PBE+D3(BJ) gives skippenite (Bi2Se2Te) (R-3m) a cell length a of 4.228 Å, a c lattice constant of 28.87 Å, a volumetric mass density of 7.841 g/cm3, an average nearest-neighbour interatomic distance of 2.946 Å and an average spacing between neighboring layers of 9.623 Å. Experimentally, Bi2Se2Te (R-3m) has a = 4.183, c = 29.137 Å (tetradymite-type) and a density of 7.94 g/cm³ (skippenite, calculated from X-ray cell).

GGA-PBE predicts that a substitutional In impurity at the Hf site (site 2 of 2) in VTiHf2O8 (Pm) (sublattice concentration 1/4) has a cell length a of 6.113 Å, a lattice constant b of 3.810 Å, a c lattice constant of 9.515 Å and a ⟨dNN⟩ (dopant site, 5-fold coordination) of 2.137 Å.

r2SCAN meta-GGA predicts that beta-molybdenum disilicide (P6_222) has a cell length a of 4.584 Å and a c lattice constant of 6.577 Å. Experiment gives it a = 4.642, c = 6.529 Å (hexagonal C40, metastable phase).

GGA-PBEsol gives Pb substituting for Sb in pyrargyrite Ag3SbS3 (R3c) (1 in 4) a cell length a of 10.58 Å, a c lattice constant of 9.168 Å, a ⟨dNN⟩ (dopant site, 3-fold coordination) of 2.711 Å and a relative change in mean atomic volume of -0.604 %.

GGA-PBEsol predicts that In2Ga2AlAs5 (Cm) has a cell length a of 7.151 Å, a lattice constant b of 4.128 Å and a c lattice constant of 17.05 Å.

PBE+D3(BJ) predicts that ordered InSe0.5S0.5 (P3m1) has a cell length a of 3.959 Å, a c lattice constant of 16.33 Å, a volumetric mass density of 5.106 g/cm3, an average nearest-neighbour interatomic distance of 2.598 Å and an average spacing between neighboring layers of 8.163 Å.

r2SCAN meta-GGA predicts that Mg2TiGeO6 (R3) has a cell length a of 5.008 Å and a c lattice constant of 13.77 Å.

GGA-PBE gives InLi3 (Fm-3m) a cell length a of 6.646 Å, a volumetric mass density of 3.070 g/cm3, an average nearest-neighbour interatomic distance of 2.878 Å and a minimum interatomic distance of 2.878 Å.

GGA-PBEsol gives Si substituting for Ga (site 3 of 3) in Ga3Al2As4Sb (Cm) (1 in 9) a cell length a of 7.139 Å, a lattice constant b of 4.105 Å, a c lattice constant of 16.71 Å, a ⟨dNN⟩ (dopant site, 4-fold coordination) of 2.432 Å and a relative change in mean atomic volume of 0.044 %.

r2SCAN meta-GGA predicts that MoTiN2 (P-6) has a cell length a of 5.077 Å and a c lattice constant of 5.665 Å.

r2SCAN meta-GGA predicts that a substitutional Ba impurity at the Ac site (8-fold site) in HgAc4LiGe2 (R-3m) (doped with 6.25% barium) has a cell length a of 5.595 Å, a c lattice constant of 27.55 Å, a ⟨dNN⟩ (dopant site, 8-fold coordination) of 3.463 Å and a relative change in mean atomic volume of 0.324 %.

GGA-PBEsol predicts that a substitutional As impurity at the Te site in wurtzite beryllium telluride (sublattice concentration 1/18) has a cell length a of 3.918 Å, a c lattice constant of 6.507 Å, a ⟨dNN⟩ (dopant site, 4-fold coordination) of 2.223 Å and a relative change in mean atomic volume of -1.679 %.

GGA-PBEsol gives a substitutional Hf impurity at the Y site in yttrium pyrogermanate (Y2Ge2O7) (C2/m) (sublattice concentration 1/6) a cell length a of 6.994 Å, a lattice constant b of 8.932 Å, a c lattice constant of 4.933 Å, a ⟨dNN⟩ (dopant site, 6-fold coordination) of 2.077 Å and a relative change in mean atomic volume of -2.093 %.

rVV10 gives a substitutional vanadium impurity at the W site in ordered W0.5Mo0.5O3 (Pm) (sublattice concentration 1/4) a cell length a of 3.829 Å, a lattice constant b of 3.736 Å, a c lattice constant of 7.350 Å, a ⟨dNN⟩ (dopant site, 5-fold coordination) of 1.861 Å and a relative change in mean atomic volume of -0.607 %.

GGA-PBE gives ZrHfBa2O6 (P4/mmm) a cell length a of 4.216 Å and a c lattice constant of 8.434 Å.

GGA-PBEsol gives a substitutional Si impurity at the Bi site in BiInC3N6 (R3c) (sublattice concentration 1/4) a cell length a of 6.314 Å, a c lattice constant of 28.68 Å, a ⟨dNN⟩ (dopant site, 6-fold coordination) of 1.894 Å and a relative change in mean atomic volume of -4.837 %.

r2SCAN meta-GGA predicts that a substitutional K impurity at the La site (8-fold site) in Pb3La5 (P6_3/mcm) (sublattice concentration 1/20) has a cell length a of 9.597 Å, a c lattice constant of 7.170 Å, a ⟨dNN⟩ (dopant site, 8-fold coordination) of 3.560 Å and a relative change in mean atomic volume of 0.612 %.

GGA-PBEsol predicts that ordered SnS1.5Se0.5 (Imm2) has a cell length a of 7.370 Å, a lattice constant b of 7.475 Å and a c lattice constant of 10.45 Å.

GGA-PBEsol predicts that a substitutional As impurity at the P site in FeLiP (P4/nmm) (sublattice concentration 1/8) has a cell length a of 3.657 Å, a c lattice constant of 5.858 Å, a ⟨dNN⟩ (dopant site, 4-fold coordination) of 2.308 Å and a relative change in mean atomic volume of 1.093 %.

r2SCAN meta-GGA predicts that Bi substituting for Te (site 1 of 3) in Sn4Ge2Se3Te3 (Pm) (1 in 6) has a cell length a of 7.356 Å, a lattice constant b of 4.215 Å, a c lattice constant of 11.17 Å, a ⟨dNN⟩ (dopant site, 6-fold coordination) of 3.076 Å and a relative change in mean atomic volume of -0.620 %.

GGA-PBEsol predicts that Mg2CoZnO4 (Pmm2) has a cell length a of 2.948 Å, a lattice constant b of 2.989 Å and a c lattice constant of 8.495 Å.

r2SCAN meta-GGA predicts that a substitutional Si impurity at the Al site (next to 4 As) in ordered AlP0.6As0.4 (I-4m2) (sublattice concentration 1/25) has a cell length a of 3.920 Å, a c lattice constant of 27.74 Å, a ⟨dNN⟩ (dopant site, 4-fold coordination) of 2.371 Å and a relative change in mean atomic volume of -0.637 %.

r2SCAN meta-GGA gives a sheet of PbO a cell length a of 4.722 Å, a lattice constant b of 5.654 Å and a geometric thickness (center to center of the outermost atoms) of 2.717 Å.

GGA-PBEsol gives Al4ZnCdO8 (Cm) a cell length a of 17.51 Å, a lattice constant b of 3.085 Å and a c lattice constant of 5.368 Å.

GGA-PBEsol gives ordered Ge0.25Si0.75 (P2/m) a cell length a of 6.378 Å, a lattice constant b of 3.868 Å, a c lattice constant of 6.678 Å, a volumetric mass density of 3.163 g/cm3, an average nearest-neighbour interatomic distance of 2.356 Å and a conventional unit cell angle β of 90.01 °.

GGA-PBEsol gives a substitutional Hf impurity at the Zr site in pyrochlore-type lanthanum zirconate (sublattice concentration 1/8) a cell length a of 10.73 Å, a ⟨dNN⟩ (dopant site, 6-fold coordination) of 2.078 Å and a relative change in mean atomic volume of -0.178 %.

GGA-PBE gives Zn2CdTe3 (P3m1) a cell length a of 4.466 Å, a c lattice constant of 11.01 Å, a volumetric mass density of 5.467 g/cm3, an average nearest-neighbour interatomic distance of 2.704 Å and a minimum interatomic distance of 2.671 Å.

GGA-PBEsol gives Pb2P2S7 (C2) a cell length a of 11.77 Å, a lattice constant b of 6.127 Å, a c lattice constant of 7.600 Å, a volumetric mass density of 4.433 g/cm3, an average nearest-neighbour interatomic distance of 2.186 Å and a conventional unit cell angle β of 106.7 °.

GGA-PBE gives Al2YSc3N6 (C2) a cell length a of 5.401 Å, a lattice constant b of 9.729 Å and a c lattice constant of 5.398 Å.

GGA-PBEsol gives a (11-20) thin film of Y2CSe (thickness ≈ 7 Å, indices referred to the ordered cell) a cell length a of 6.441 Å, a lattice constant b of 6.832 Å, an average nearest-neighbour interatomic distance of 2.424 Å and a geometric thickness (center to center of the outermost atoms) of 6.165 Å.

GGA-PBE predicts that zinc-blende GaSb (F-43m) has a cell length a of 6.212 Å, a volumetric mass density of 5.307 g/cm3, an average nearest-neighbour interatomic distance of 2.690 Å and a minimum interatomic distance of 2.690 Å. In the lab, it shows a = 6.096 Å (zincblende, 300 K) and a density of 5.6137 g/cm³ (single crystal, 298 K).

r2SCAN meta-GGA predicts that B substituting for Zn in ScZnInO4 (R3m) (1 in 4) has a cell length a of 3.461 Å, a c lattice constant of 25.55 Å, a ⟨dNN⟩ (dopant site, 4-fold coordination) of 1.506 Å and a relative change in mean atomic volume of -0.619 %.